DFT results

1. tetragonal palladium difluoride: PW91 density of states within about 0.2 eV of the Fermi energy 0.781 states/eV per atom
2. eta2-AlCu, initial structure: C2/m: r²SCAN density of states within about 0.2 eV of the Fermi energy 0.192 states/eV per atom
3. PdAuBi8 (C222, No. 21), ε_biax = -1% in the (100) plane: GGA-PBEsol density of states within about 0.2 eV of the Fermi energy 0.579 states/eV per atom, strain energy 1.431 meV/atom, ⟨σ_∥⟩ (tension positive) -0.812 GPa
4. ruthenium tetraboride (RuB4) (Pnnm, No. 58), P = 4 GPa: GGA-PBEsol density of states within about 0.2 eV of the Fermi energy 0.246 states/eV per atom
5. ZnAl (R-3m, No. 166), ε_biax = +1% in the (0001) plane: DFT-LDA density of states within about 0.2 eV of the Fermi energy 0.294 states/eV per atom, average Fermi velocity 14.47 10⁵ m/s
6. ordered Cd0.375Zn0.625 (Pmm2, No. 25), P = 9 GPa: GGA-PBEsol density of states within about 0.2 eV of the Fermi energy 0.232 states/eV per atom
7. TiN (F-43m): SCAN density of states within about 0.2 eV of the Fermi energy 0.373 states/eV per atom, average Fermi velocity 5.709 10⁵ m/s, energy difference ΔE vs. the rock salt (B1) structure 298.5 meV/atom
8. Ta2Nb2MoC5 (R-3m, No. 166), ε_biax = +3% in the (0001) plane: GGA-PBE density of states within about 0.2 eV of the Fermi energy 0.453 states/eV per atom, strain energy 33.98 meV/atom, ⟨σ_∥⟩ (tension positive) 15.62 GPa
9. NbMoN2 (P63/mmc, No. 194), ε_[0001] = +0.8%, uniaxial: vdW-DF-cx density of states within about 0.2 eV of the Fermi energy 0.349 states/eV per atom
10. FeCo3 (Pm-3m, No. 221): optB88-vdW density of states within about 0.2 eV of the Fermi energy 1.076 states/eV per atom, DOS spin polarization near E_F -64.42 %, max. atomic spin moment m_s 2.608 μ_B
11. Cu6InBi (Pmm2, No. 25): SCAN density of states within about 0.2 eV of the Fermi energy 0.284 states/eV per atom
12. MnCoPtNi (Pmm2, No. 25), ε_biax = +1% in the (100) plane: DFT-LDA density of states within about 0.2 eV of the Fermi energy 1.322 states/eV per atom, average Fermi velocity 2.066 10⁵ m/s, DOS spin polarization near E_F -5.89 %, max. atomic spin moment m_s 3.123 μ_B
13. Ti2PBr (P-6m2, No. 187): GGA-PBE density of states within about 0.2 eV of the Fermi energy 0.623 states/eV per atom, average Fermi velocity 2.231 10⁵ m/s
14. Hf2CoNi3Si4 (C222): DFT-LDA (remark: doubtful: the smearing may have much effect on the result) density of states within about 0.2 eV of the Fermi energy 0.691 states/eV per atom, max. atomic spin moment m_s 0.000 μ_B
15. TaVSe5 (I4mm, No. 107), P = 0.5 GPa: GGA-PBE density of states within about 0.2 eV of the Fermi energy 0.591 states/eV per atom, DOS spin polarization near E_F 27.35 %
16. PtSn4 (Ccce, No. 68), +3% axial strain along [001] at fixed cross-section: r²SCAN density of states within about 0.2 eV of the Fermi energy 0.282 states/eV per atom
17. CoRu2Cu (P-6m2, No. 187): GGA-PBEsol density of states within about 0.2 eV of the Fermi energy 0.932 states/eV per atom, average Fermi velocity 3.883 10⁵ m/s, DOS spin polarization near E_F 15.44 %, max. atomic spin moment m_s 1.364 μ_B
18. cubic antiperovskite La3AlN: GGA-PBEsol density of states within about 0.2 eV of the Fermi energy 0.534 states/eV per atom
19. hcp palladium (P63/mmc, No. 194), P = 4.5 GPa: DFT-LDA density of states within about 0.2 eV of the Fermi energy 2.382 states/eV per atom, average Fermi velocity 2.283 10⁵ m/s
20. Si7C3 (R3m, No. 160), ε_biax = -1.5% in the (0001) plane: GFN1-xTB (tight binding) density of states within about 0.2 eV of the Fermi energy 0.156 states/eV per atom, strain energy 5.222 meV/atom, ⟨σ_∥⟩ (tension positive) -3.551 GPa
21. TaNbC2 (P4/mmm), -1% biaxial strain in the (110) plane: GGA-PBEsol density of states within about 0.2 eV of the Fermi energy 0.331 states/eV per atom, average Fermi velocity 8.724 10⁵ m/s, strain energy 5.904 meV/atom, ⟨σ_∥⟩ (tension positive) -8.807 GPa
22. ordered SnSi1.5Ge0.5C2 (P3m1, No. 156), ε_biax = -2.25% in the (0001) plane: GGA-PBEsol density of states within about 0.2 eV of the Fermi energy 0.145 states/eV per atom
23. AuNiSn2 (P-3m1, No. 164), at the lattice parameters of PdNiSn2: GGA-PBEsol density of states within about 0.2 eV of the Fermi energy 0.400 states/eV per atom, average Fermi velocity 7.955 10⁵ m/s
24. PbRu2SnO6 (P4/mmm, No. 123), P = 2 GPa: GGA-PBEsol density of states within about 0.2 eV of the Fermi energy 0.987 states/eV per atom
25. fcc elemental rhodium, P = 3 GPa: DFT-LDA density of states within about 0.2 eV of the Fermi energy 1.202 states/eV per atom, average Fermi velocity 6.493 10⁵ m/s
26. cubic perovskite monostrontium ruthenate, P = 2.5 GPa: GGA-PBEsol density of states within about 0.2 eV of the Fermi energy 0.608 states/eV per atom, DOS spin polarization near E_F 9.47 %, max. atomic spin moment m_s 0.905 μ_B; vs expt.: SrRuO3 (Pnma) at ambient pressure: ordered moment = 1.4 μB (for Ru, neutron powder diffraction)
27. LuBiTi2O6 (P4/mmm, No. 123), P = 6 GPa: DFT-LDA density of states within about 0.2 eV of the Fermi energy 0.571 states/eV per atom
28. AgPb3 (P63/mmc, No. 194): GGA-PBEsol density of states within about 0.2 eV of the Fermi energy 0.439 states/eV per atom
29. ZrTiWSi6 (P2, No. 3), under biaxial strain of +1.5% in the (001) plane, other dimensions fixed: LAK density of states within about 0.2 eV of the Fermi energy 0.240 states/eV per atom
30. B2 TiRu: PW91 density of states within about 0.2 eV of the Fermi energy 0.271 states/eV per atom, average Fermi velocity 6.581 10⁵ m/s
31. hafnium(IV) carbide (HfC) (Fm-3m, No. 225), at the lattice parameters of TaC: vdW-DF-cx density of states within about 0.2 eV of the Fermi energy 0.135 states/eV per atom
32. BiVTe4 (C2/m): r²SCAN density of states within about 0.2 eV of the Fermi energy 0.734 states/eV per atom, DOS spin polarization near E_F 32.26 %, max. atomic spin moment m_s 1.784 μ_B